Within r2SCAN meta-GGA, rhombohedral Ag3CsK2Sb2 [#166] is found to have a heat of formation of -0.45 eV per atom.
rhombohedral BiI6InRb2 [#146] (at 1 GPa) was studied in HSE06 hybrid DFT (remark: without LO-TO splitting), where its highest Γ-point phonon frequency equals 117 1/cm.
Within B1WC, rhombohedral Al5As2P3 [#160] is found to have a theoretical bandgap energy of 2.07 eV.
zinc-blende aluminium antimonide (shear strain of +2.25% between the [110] and [001] directions) was studied in HSE06 hybrid DFT, where its theoretical bandgap energy equals 1.65 eV. In the lab, unstrained AlSb (F-43m) shows a band gap of 1.6 eV.
tetragonal AlMg4Pd [#97] was studied in HSE12s+SOC, where its D(E) averaged from about 0.2 eV below to about 0.2 eV above EF equals 0.286 states/eV per atom.
Within TPSS, orthorhombic iron monoaluminide (FeAl) [#74] (at 4 GPa) (remark: doubtful: the cells may differ in a second way, such as a distortion that only some of them made, so their differences needn't come from the stated change) is found to have a D(E) averaged from about 0.2 eV below to about 0.2 eV above EF of 0.986 states/eV per atom, a Fermi velocity averaged over the Fermi surface of 2.352 10⁵ m/s, a spin polarisation of the electronic states near the Fermi level of -30.10 % and a maximum site-projected spin moment of 1.725 μB. In experiments on FeAl (Pm-3m) at ambient pressure, the ordered moment is 0 μB (for Fe).
rhombohedral CuNiSiSr [#160] was studied in HSE06 hybrid DFT, where its D(E) averaged from about 0.2 eV below to about 0.2 eV above EF equals 0.349 states/eV per atom and its Fermi velocity averaged over the Fermi surface equals 6.965 10⁵ m/s.
tetragonal CuPtTi [#129] was studied in r2SCAN meta-GGA, where its heat of formation equals -0.63 eV per atom.
triclinic In2N5PSi2Sr2 [#1] was studied in DFT (PBEsol), where its Debye characteristic temperature from elastic data equals 420.7 K.
Within HSE06 hybrid DFT, Cu4Al [C2/m] (remark: doubtful: it includes the strain energy of another functional's geometry) is found to have a heat of formation of -0.15 eV per atom.
trigonal As2Cl2O6Ti [#147] was studied in SCAN+rVV10, where its theoretical minimum direct energy gap equals 3.585 eV.
Within r2SCAN+SOC, tetragonal Ag2Mg3Rh [#123] is found to have a heat of formation of -0.32 eV per atom.
Hf2InN [R3m] was studied in DFT (PBEsol), where its D(E) averaged from about 0.2 eV below to about 0.2 eV above EF equals 0.377 states/eV per atom, its Fermi velocity averaged over the Fermi surface equals 4.595 10⁵ m/s, its G_VRH equals 94.50 GPa, its E_Hill equals 235.6 GPa, its elastic stiffness coefficient c11 equals 286.8 GPa and its elastic stiffness coefficient c12 equals 74.86 GPa.
Within DFT-LDA, TiSiC2 [R3m] (-1% biaxial strain in the (0001) plane) is found to have an average volume per atom of 11.1 Å³ per atom.
monoclinic SSe4Sr6Te [#12] (with the lattice vectors of Ba6STeSe4) was studied in r2SCAN meta-GGA, where its avg. NN distance rNN equals 3.258 Å and its average Sr-site bond length (6 nearest neighbors) equals 3.342 Å.
Within EAM (force field), TaAlCu4 [F-43m] is found to have a lowest optical phonon frequency at Γ (imaginary shown as negative) of 43.46 1/cm.
Within DFT-LDA, AlIn3Se4 [Pm-3m] (on the lattice of AlIn3Te4) is found to have a D(E) averaged from about 0.2 eV below to about 0.2 eV above EF of 0.536 states/eV per atom.
Within rSCAN, cubic tetracobalt nitride (Co4N) [#221] (+2% [111] uniaxial strain, lateral dimensions fixed) is found to have a theoretical bandgap energy of 0.00 eV.
monoclinic Br4CsK2Rb [#10] (with the lattice vectors of CsRbK2Cl4) was studied in r2SCAN meta-GGA, where its avg. NN distance rNN equals 3.211 Å and its average Br-site bond length (6 nearest neighbors) equals 3.281 Å.
Ge3Si [Pmma] (+3% biaxial strain in the (010) plane) was studied in PET-MAD-S 1.6 (machine-learned potential), where its average volume per atom equals 23.1 Å³ per atom.
rhombohedral In6O12W [#148] was studied in DFT (PBEsol) (remark: without LO-TO splitting), where its highest Γ-point phonon frequency equals 800 1/cm.
Within MACE-MPA-0 (machine-learned potential), rhombohedral AlCd3O6Sc [#160] is found to have a lowest optical phonon frequency at Γ (imaginary shown as negative) of 27.48 1/cm.
Within DFT (PBEsol), Sc2GaC [P63/mmc] is found to have a heat of formation of -0.57 eV per atom.
orthorhombic SnTi3 [#63] was studied in HSE03, where its theoretical bandgap energy equals 0.00 eV.
MnGaSi [I4/mmm] (+1% biaxial strain in the (001) plane) was studied in HISS, where its theoretical bandgap energy equals 0.00 eV.
monoclinic sodium aurate (NaAuO2) [#12] was studied in r2SCAN meta-GGA (remark: doubtful: it includes the strain energy of another functional's geometry), where its heat of formation equals -0.93 eV per atom.
trigonal Mn2O6Y [#162] was studied in r2SCAN meta-GGA, where its polycrystalline transverse sound velocity equals 3.716 km/s and its Debye characteristic temperature from elastic data equals 554.9 K.
rhombohedral AlAsNTl [#160] was studied in BEEF-vdW, where its average volume per atom equals 19.8 Å³ per atom.
trigonal MgTe3Zn2 [#157] was studied in DFT (PBEsol), where its average volume per atom equals 29.7 Å³ per atom.
rhombohedral AgC4K3N4 [#161] was studied in r2SCAN meta-GGA, where its density ρ equals 2.241 g/cm^3, its avg. NN distance rNN equals 1.659 Å, its unit-cell parameter a equals 9.893 Å, its unit-cell parameter c equals 17.27 Å and its average Ag-site bond length (4 nearest neighbors) equals 2.185 Å.
Within DFT (PBEsol), orthorhombic diindium trioxide (In2O3) [#60] (biaxial ε∥ = +1.5%, (010) plane) is found to have a lowest optical phonon frequency at Γ (imaginary shown as negative) of 90.44 1/cm.
Within r2SCAN meta-GGA, tetragonal CuGe2MnPd [#119] is found to have a density ρ of 7.680 g/cm^3, an avg. NN distance rNN of 2.519 Å, a unit-cell parameter a of 3.800 Å, a unit-cell parameter c of 11.09 Å and an average Mn-site bond length (16 nearest neighbors) of 3.146 Å.